How well do first-principles methods describe CoTeO3 (Pnma)?

Néel temperature
- measured: 78 K (from the magnetic susceptibility)
- calculated, r2SCAN+U: 28 K